{"compound": "LiIrSi", "space_group": "I4mm", "method": "GGA-PBE", "total magnetic moment per atom [μB/atom]": 0.00}
{"compound": "CsOH·2H2O", "space_group": "P4mm", "method": "r²SCAN", "total magnetic moment per atom [μB/atom]": 0.00}
{"compound": "LiThNSe", "space_group": "P4/nmm", "method": "r²SCANh", "total magnetic moment per atom [μB/atom]": 0.00}
{"compound": "Ba2MnReO6", "space_group": "Fm-3m", "method": "r²SCAN+U", "total magnetic moment per atom [μB/atom]": 0.40, "lab value": "saturation moment per atom = 0.391 μB"}
{"compound": "scheelite-type KIO4", "method": "r²SCAN", "total magnetic moment per atom [μB/atom]": 0.00}
{"compound": "ScZrGe2", "space_group": "Pmmn", "method": "r²SCAN", "total magnetic moment per atom [μB/atom]": 0.00}
{"compound": "tavorite LiFe(SO4)F", "method": "r²SCAN+U", "total magnetic moment per atom [μB/atom]": 0.00}
{"compound": "Sr2Ga2B2O5(BO3)2", "space_group": "P-1", "method": "r²SCAN", "total magnetic moment per atom [μB/atom]": 0.00}
{"compound": "CrF4", "space_group": "P21/c", "method": "r²SCAN+U", "total magnetic moment per atom [μB/atom]": 0.00}
{"compound": "La2InCrO6", "space_group": "P21/c", "method": "GGA-PBE", "total magnetic moment per atom [μB/atom]": 0.30}
{"compound": "Sr2FeNbO6", "space_group": "C2/m", "method": "r²SCAN", "total magnetic moment per atom [μB/atom]": 0.00}
{"compound": "CsCd4Bi3", "space_group": "P4/mmm", "method": "r²SCAN+rVV10", "total magnetic moment per atom [μB/atom]": 0.00}
{"compound": "LiReN2", "space_group": "R3m", "method": "r²SCAN", "total magnetic moment per atom [μB/atom]": 0.00}
{"compound": "Ca4Ni7In6", "space_group": "Im-3m", "method": "r²SCAN", "total magnetic moment per atom [μB/atom]": 0.00}
{"compound": "Rb4ZnO3", "space_group": "C2/c", "method": "GGA-PBE", "total magnetic moment per atom [μB/atom]": 0.00}
{"compound": "Ba2FeTiO6", "space_group": "R3m", "method": "r²SCAN", "total magnetic moment per atom [μB/atom]": 0.00}
{"compound": "RbAgPd2F6", "space_group": "Pmn21", "method": "r²SCAN", "total magnetic moment per atom [μB/atom]": 0.00}
{"compound": "CsLaS2", "space_group": "R-3m", "method": "r²SCAN+rVV10", "total magnetic moment per atom [μB/atom]": 0.00}
{"compound": "CoAl3O6", "space_group": "R-3", "method": "r²SCAN+U", "total magnetic moment per atom [μB/atom]": 0.00}
{"compound": "Ba2CaMgSn2", "space_group": "P-4m2", "method": "r²SCAN", "total magnetic moment per atom [μB/atom]": 0.00}
{"compound": "Na2CuFe3O8", "space_group": "C2/m", "method": "r²SCAN", "remark": "the magnetic order is undecided", "total magnetic moment per atom [μB/atom]": 0.36}
{"compound": "Ba2Cu2MnO2Te2", "space_group": "I4/mmm", "method": "r²SCAN", "total magnetic moment per atom [μB/atom]": 0.00}
{"compound": "Cu2MnFeS4", "space_group": "P1", "method": "r²SCAN", "remark": "the magnetic order is undecided", "total magnetic moment per atom [μB/atom]": 0.08}
{"compound": "Ta2V2GaAl", "space_group": "Cmcm", "method": "r²SCAN", "total magnetic moment per atom [μB/atom]": 0.00}